First-principles data

According to WC, Ta₃Ge₂Si₄ in Fmm2 (lattice parameters set to W₃Ge₂Si₄ values) has a DOS within ~0.2 eV of EF of 0.264 states/eV per atom.
According to TPSS, ZrGeO4 in Pmma (remark: doubtful: it includes the strain energy of another functional's geometry) has a formation energy from the elements of -2.5 eV atom⁻¹.
According to r²SCAN+rVV10, a 2D sheet of CeTe₃ (biaxial in-plane strain ε = +1%) has a workfunction of 5.0 eV.
According to PBEsol, MoRuN2 in P3m1 has a formation energy from the elements of 0.0 eV atom⁻¹.
According to PBEsol, MnFe₂Pd₄Ni₅ in Pmm2 has an atomic volume of 12 A^3/atom.
At the PBE level, MgZnO2 in P3m1 (-3% uniaxial strain along [0001]) shows an atomic volume of 12 A^3/atom.
At the HSE06@PBE level, Ge2SeS in Pmc21 shows a calculated minimum direct band gap of 1.719 eV. As measured, Ge2SeS (alloy, Pnma) has a smallest direct gap of 1.38 eV (polarised absorption and photoreflectance).
According to LDA, HgMgSe2 in P3m1 (at 1 GPa) (remark: doubtful: the gap is so narrow that the bands may be crossed or inverted) has a calculated minimum direct band gap of 0.125 eV.
According to SevenNet-0 (machine-learned potential), Cu2NbSbO6 in R-3 has a formation energy from the elements of -1.4 eV atom⁻¹.
At the revPBE+D3(BJ) level, LiBSe₂ in P3m1 (under biaxial strain of +3% in the (0001) plane, other dimensions fixed) shows an E_strained − E_unstrained of 14.75 meV atom⁻¹ and an average in-plane stress (σxx + σyy)/2 (tensile > 0) of 4.196 GPa.
At the r2SCAN level, CrAu₇ in Fm3̄m (remark: doubtful: it includes the strain energy of another functional's geometry) shows a formation energy from the elements of 0.0 eV atom⁻¹.
According to PBEsol, ordered Hf₀.₄Ti₀.₆N in R3̄m has a formation energy from the elements of -1.9 eV atom⁻¹.